First-principles data

| compound | symmetry | system | functional | remark | result | measured |
|---|---|---|---|---|---|---|
| Al$_{3}$InPSb$_{3}$ | #160 | - | GGA-PBEsol | - | Debye temperature from elastic constants 282.4 K | - |
| MgIn$_{2}$Te$_{4}$ (magnesium indium telluride) | #121 | - | GGA-PBEsol | doubtful | low-frequency dielectric constant 12.6 | - |
| Hg$_{2}$Zn$_{3}$MgS$_{5}$Se | #8 | - | HSE06 | - | lattice parameter along the a axis 17.59 Å; b-axis length 3.990 Å; cell parameter along the c axis 8.003 Å; mass per unit volume 5.230 g cm⁻³; average nearest-neighbor distance 2.418 Å; β (conventional cell) 103.3 deg | - |
| 4H-tin(IV) sulfide | - | -1% biaxial strain in the (0001) plane | r2SCAN+D3(BJ) | - | volume per atom 22.7 A^3/atom | - |
| In2Al5Sb7 | R3m | - | r²SCAN | - | lowest zone-center optical phonon frequency (negative if imaginary) 26.13 cm-1 | - |
| GaIn$_{2}$P$_{3}$ | #119 | -2.25% biaxial strain in the (001) plane, other dimensions held | GGA-PBEsol | - | strain energy per atom 12.71 meV atom⁻¹; average in-plane stress (tensile positive) -3.955 GPa | - |
| GaInAsSb | #25 | - | HISS | - | calculated band gap E$_{g}$ 0.67 eV | - |
| CuCs$_{2}$Fr$_{2}$Br$_{3}$ | #65 | - | PET-MAD-S 1.6+D3(BJ) (machine-learned potential) | - | polycrystalline shear wave velocity 1.124 km s⁻¹; Debye temperature from elastic constants 103.2 K | - |
| Ti2ZnN | P63/mmc | -1.2% uniaxial strain along [1-100] | r²SCAN | - | calculated band gap E$_{g}$ 0.00 eV | - |
| Y2Pt2Cu | Immm | - | GGA-PBEsol | without LO-TO splitting | top zone-centre optical mode 225 cm-1 | - |
| BeCu2SiTe4 | I-4 | - | HLE17 | - | harmonic average of the effective mass of holes over crystal directions 0.308 m_0 | - |
| PdCo$_{2}$Mn | #99 | - | GGA-PBEsol | - | net spin moment 1.82 Bohr magnetons per atom | - |
| Al$_{7}$Mo | #10 | - | EAM (force field) | - | volume per atom 16.7 A^3/atom | - |
| Au$_{3}$Ti$_{2}$ | #129 | - | MACE-MPA-0 (machine-learned potential) | - | Voigt–Reuss–Hill shear modulus 58.10 GPa; Young's modulus (Voigt–Reuss–Hill average) 155.5 GPa; elastic constant C$_{11}$ 192.6 GPa; elastic constant C$_{12}$ 152.8 GPa; elastic constant C$_{13}$ 128.0 GPa; elastic constant C$_{33}$ 242.0 GPa | - |
| tetragonal strontium titanium oxide | #140 | +3.6% shear strain between [110] and [001] | DD-RSH-CAM | - | calculated band gap E$_{g}$ 4.35 eV | unstrained SrTiO3 (perovskite, I4/mcm): band gap = 3.26 eV (single crystal, 3 K, optical absorption) |
| CdZn2SeS2 | Cc | - | LDA | doubtful: it includes the strain energy of another functional's geometry | formation energy per atom -0.72 eV/atom | - |
| Nb2MoIr | Fm-3m | - | r²SCAN | - | volume per atom 16.3 A^3/atom | - |
| TaRbSe$_{2}$ | #187 | - | SCAN+rVV10 | - | harmonic average of the effective mass of holes over crystal directions 0.575 m_0 | - |
| Ni$_{4}$ZrMg | #216 | - | r²SCAN | - | calculated band gap E$_{g}$ 0.00 eV | - |
| Al$_{5}$P$_{3}$BiSb | #160 | - | r2SCAN+rVV10 | - | calculated band gap E$_{g}$ 0.00 eV | - |
| Ga$_{2}$CuTa | #123 | - | HSE06 | - | volume per atom 14.7 A^3/atom | - |
| PbHgAu$_{2}$Te$_{4}$ | #121 | - | HSE06 | - | calculated band gap E$_{g}$ 0.00 eV | - |
| fct iron platinum | - | +2% uniaxial strain along [100] | HSE12s | - | calculated band gap E$_{g}$ 0.00 eV | - |
| Lu$_{2}$Ba$_{3}$O$_{7}$ | #139 | - | GGA-PBEsol | - | formation energy per atom -2.82 eV/atom | - |